First-principles data

AFQMC run on cubic CaZrO3 (space group Pm-3m) finished: K_0 = 176 GPa; vs experimental value: CaZrO3 (Pnma): bulk modulus = 154 GPa (high-pressure diffraction)
PET-OMat-S (machine-learned potential) run on tetragonal Nb4W5Co (space group P4/mmm) finished: K_0 = 232 GPa
DFT (r2SCAN) run on orthorhombic Cs6O2ClBr (space group Cmmm) finished: K_0 = 18 GPa
PET-OMat-S (machine-learned potential) run on La4Zn4Mg3In (space group Pm) finished: K_0 = 44 GPa
PET-OMat-S (machine-learned potential) run on orthorhombic TiNb3Ga4 (space group Pmm2) finished: K_0 = 141 GPa
DFT (r2SCAN) run on trigonal Ga6NP4As (space group P3m1) finished: K_0 = 91 GPa
PET-MAD-S 1.6 (machine-learned potential) run on TlVN2 (space group Fd-3m) finished: K_0 = 110 GPa
DFT (r2SCAN) run on MgHg2ZnTe4 (space group P-4m2) finished: K_0 = 41 GPa
MACE-MPA-0+D3(BJ) (machine-learned potential) run on triclinic Ca2LaRuO6 (space group P-1) (remark: doubtful) finished: K_0 = 129 GPa
DFT (PBEsol) run on Ac2SeH4 (space group R-3m), on the lattice of Ac2SH4 finished: K_0 = 80 GPa
PET-OMat-S (machine-learned potential) run on tetragonal MoCo4Ga3 (space group P4/mmm) finished: K_0 = 190 GPa
DFT (r2SCAN) run on tetragonal InGaBi2 (space group P-4m2) finished: K_0 = 39 GPa
DFT (LDA) run on hexagonal MgNi2Al (space group P63/mmc) finished: K_0 = 116 GPa
DFT (r2SCAN) run on cubic Co3GaC (space group Pm-3m) finished: K_0 = 252 GPa
DFT (r2SCAN) run on tetragonal ScPt6Zn (space group P4/mmm) finished: K_0 = 226 GPa
MACE-MPA-0 (machine-learned potential) run on tetragonal Ti2Co4AlIr (space group P4/mmm) finished: K_0 = 211 GPa